MgVO3 (space group Cmcm), uniaxially strained by -2% along [001] by r2SCAN meta-GGA (remark: without LO-TO splitting) => top zone-centre optical mode 993 cm⁻¹
AlBN2 (space group R3m), at 6 GPa by r2SCAN meta-GGA (remark: doubtful) => c-axis lattice thermal conductivity at 300 K 46.89 W/(m·K)
Mg2Al2Te4Se (space group P-3m1), uniaxial strain ∥ [1-100]: +1%, transverse dimensions constant by r²SCAN+D3(BJ) => lowest Γ-point phonon frequency excluding acoustic modes (imaginary reported as negative) 27.99 cm⁻¹
MgGeBi2 (space group I-42d) by r2SCAN meta-GGA (remark: without LO-TO splitting) => top zone-centre optical mode 233 cm⁻¹
ordered W2.5Mo0.5Al (space group P-4m2) by EAM (force field) (remark: without LO-TO splitting) => top zone-centre optical mode 307 cm⁻¹
RbNaCdSnCl6 (space group R3) by DFT (PBEsol) => elastic-constant Debye temperature T_D 177.2 K
Na2CdI4 (space group Cmmm) by DFT (PBEsol) => arithmetic mean of the Voigt and Reuss shear moduli 7.31 GPa, isotropic Young's modulus in the Voigt–Reuss–Hill (VRH) scheme 18.29 GPa, ν_VRH 0.252, aggregate compressional wave velocity V_P 2.239 km/s, polycrystalline shear wave velocity 1.290 km/s
BaPd2Sn2 (space group C2/m), uniaxially strained by +0.8% along [100] by r2SCAN meta-GGA (remark: without LO-TO splitting) => top zone-centre optical mode 179 cm⁻¹
B2 PdIn, uniaxially strained by +1.5% along [111] by r2SCAN meta-GGA => computed E_gap 0.0 eV [experimental value: unstrained PdIn (B2, Pm-3m): band gap 0 eV (a metal, no gap)]
L12 MnPt3, (110) plane strained biaxially by -0.8% by HLE17 => magnetic moment per atom 1.2 μ_B/atom [experimental value: MnPt3 (Pm-3m): net moment 1.01 μB/atom (give or take 0.08, on a bulk sample)]
Fe3Co4Ge (space group P4/mmm) by rev-vdW-DF2 => density of states within about 0.2 eV of the Fermi energy 0.840 states/eV per atom, DOS spin polarization near E_F -56.23 %, maximum atom-resolved spin moment 2.784 μB
CuAl2S3Br (space group Cm) by DFT (PBEsol) => volume per atom 21 Å3/atom
Ta5V2 (space group R-3m) by PET-OMAD-S (machine-learned potential) => formation enthalpy 0.0 eV/atom
Ti6AgSn (space group P-6m2) by PET-OMat-S (machine-learned potential) => formation enthalpy -0.1 eV/atom
Mg4SnSe5 (space group Immm) by PET-OMAD-S (machine-learned potential) => volume per atom 22 Å3/atom
SnCl2 (space group C2/m), +2.4% biaxial strain in the (100) plane, other dimensions held by r²SCAN+rVV10 (remark: without LO-TO splitting) => top zone-centre optical mode 242 cm⁻¹
FrNiH (space group Cmcm) by DFT (PBEsol) (remark: without LO-TO splitting) => top zone-centre optical mode 1499 cm⁻¹
LuZrN2 (space group R-3m) by DFT (PBEsol) => second-order elastic constant C13 127.3 GPa, second-order elastic constant C33 427.2 GPa, second-order elastic constant C44 182.9 GPa, polarization-averaged intraband plasma energy 6.456 eV, ab-plane unscreened plasma frequency 6.468 eV, c-axis Drude plasma frequency 6.431 eV
ordered Ga0.8Al0.2P0.4As0.6 (space group R3m), (0001) plane strained biaxially by +1.5% by HSE06 hybrid DFT => lowest Γ-point phonon frequency excluding acoustic modes (imaginary reported as negative) 49.21 cm⁻¹
scandium oxide (space group Pbcn) by DFT (PBEsol) => static dielectric constant κ 25 [experimental value: Sc2O3 (Ia-3): static permittivity 14]
thionyl chloride (space group P21/m) by r²SCAN+D3(BJ) => unit-cell parameter a 4.327 Å, theoretical density 2.031 g/cm3, average nearest-neighbour interatomic distance 1.774 Å, lattice angle β of the conventional cell 94.68 degrees, shortest center-to-vertex distance in the Cl coordination polyhedron 2.108 Å, longest center-to-vertex distance in the Cl coordination polyhedron 2.108 Å
Na2YBiTe3Se (space group Pm), +1% biaxial strain in the (010) plane by DFT (PBEsol) => lowest Γ-point phonon frequency excluding acoustic modes (imaginary reported as negative) 41.43 cm⁻¹, direction-averaged optical dielectric constant 9.475, n_avg (long-wavelength limit, mean over directions) 3.078
FrLuO2 (space group P63/mmc) by HSE06 hybrid DFT => lowest Γ-point phonon frequency excluding acoustic modes (imaginary reported as negative) 32.13 cm⁻¹
HfNiC (space group P-62m) by MS1 => formation enthalpy -0.3 eV/atom